Calculated properties

Within PBEsol, orthorhombic SnSrBa (No. 62) is found to have a density of 4.80 g/cm3, a signed distance to the hull of all other phases (positive above) of -15 meV atom⁻¹ and a Fermi-level density of states of 0.01 per eV per atom. Within derived from HSE06, and from the study of doping limits (r²SCAN, against HSE06's band edges), orthorhombic ZnMgO2 (No. 26) is found to have a width of the Fermi-level window between the doping limits of 4.72 eV. Within RPBE, the η′-Sn5Cu6 (021) surface is found to have a surface formation energy of 0.63 J m-2. AgF (Cmcm) was studied in rev-vdW-DF2, where its volume per atom equals 14.4 Å3/atom. As measured, AgF (Fm-3m) has a volume of 14.89 Å³/atom (diffraction). Within r²SCAN, the MAX-phase GaTa2C (0001) surface (remark: on the Ta side of (0001), next to Ta) is found to have a r2SCAN activation energy for dissociation of adsorbed H2O of 0.35 eV, a r2SCAN dissociative adsorption energy of H2O (adjacent fragments) of -2.83 eV and a DFT-r2SCAN transition-state energy for bond cleavage in H2O of -0.42 eV. Within the study of a defect (r²SCAN, against HSE06's band edges, with one trapped carrier's self-interaction removed), Li_Zn in monoclinic AlIn7Zn8S16Cl8 (No. 3) is found to have a mid-gap defect formation energy in the most favourable chemical-potential limit of 0.77 eV. orthorhombic AuBaC6 (No. 71) was studied in r²SCAN+rVV10, where its Wulff area ratio A_{hkl}/A_total for the dominant form equals 73 %, its area-averaged γ of the equilibrium crystal shape (ECS) equals 0.77 J m-2, its formation energy of a 5 nm nanoparticle equals -0.047 eV atom⁻¹ and its sphericity (Wulff construction) equals 0.58. orthorhombic InBa3O (No. 74) was studied in r²SCAN (remark: the magnetic order is undecided), where its net magnetization equals 0.15 μB/atom. The (001) surface of SrMnGe (P4/nmm) was studied in r²SCAN, where its surface formation energy equals 0.37 J m-2. Within r²SCAN, the rhombohedral Cu4PtPd2 (10-17) surface (No. 166) (slab: large) is found to have a r²SCAN ΔE_ads(F) of -0.18 eV. chalcopyrite magnesium silicon arsenide was studied in HSE06, where its Nv*K* for holes (HSE06) equals 0.9, its smallest eigenvalue of the HSE06 hole effective mass tensor equals 0.25 m_e, its largest principal hole effective mass (HSE06) equals 0.53 m_e, its smallest HSE06 direct gap between the top two valence bands near the band edge equals 0.20 eV, its assured Nv*K* for holes (HSE06) equals 0.9 and its assured hole density-of-states effective mass (HSE06) equals 0.36 m_e. Within HSE06, trigonal Ti3La4O12 (No. 147) is found to have a computed minimum vertical gap between the valence and conduction bands of 4.50 eV. Measurements on Ti3La4O12 (R-3) find an optical gap of 3.9 eV (at an unstated temperature, from a diffuse-reflectance Tauc plot, on a powder). Within HSE06, MgSc8(SH)6Se2S8 (C2) is found to have a computed band gap of 2.50 eV. Within the study of doping limits (r²SCAN+rVV10, against HSE06's band edges), cubic RuTeS (No. 198) is found to have an EF − EV at the p-type doping limit of -0.32 eV and an n-type dopability limit below the conduction-band minimum (CBM) of -1.17 eV. cubic Sn3Ge20 (No. 223) was studied in HSE06, where its computed minimum vertical gap between the valence and conduction bands equals 1.85 eV. Within r²SCAN, the trigonal Nb3Zr14C16O2 (0001) surface (No. 164) (slab: large) is found to have a r²SCAN ΔE_ads(F) of 0.73 eV. Pa2N3F (P42/mcm) (start: r²SCAN) was studied in GW (G₀W₀@r²SCAN), where its computed band gap equals 2.80 eV. triclinic Cr2O5Te (No. 2) was studied in HSE06, where its computed band gap equals 2.98 eV. Within PBEsol, cubic Zr7C2N6 (No. 212) is found to have a net magnetization of 0.00 μB/atom. Within r²SCAN+rVV10, Ba3SnO (P63/mmc) is found to have a density of 5.63 g/cm3, a signed distance to the hull of all other phases (positive above) of 29 meV atom⁻¹ and an E_coh per atom of 4.24 eV atom⁻¹. Within r²SCAN, the hexagonal W3AlN6 (0001) surface (No. 193) is found to have a workfunction of 4.79 eV. LuPO4 (I41/a) was studied in r²SCAN, where its density equals 7.18 g/cm3, its signed distance to the hull of all other phases (positive above) equals 78 meV atom⁻¹ and its E_coh per atom equals 6.36 eV atom⁻¹. When LuPO4 (I41/amd) is measured, the density is 6.5 g/cm³ (single crystal, Ce-activated). tetragonal indium monotelluride (No. 140) was studied in r²SCAN+rVV10, where its bulk modulus equals 25 GPa. When it is measured, the bulk modulus is 28.7 GPa (high-pressure diffraction). tetragonal Al2BeMgBaN4 (No. 87) was studied in r²SCAN, where its volume per atom equals 11.8 Å3/atom.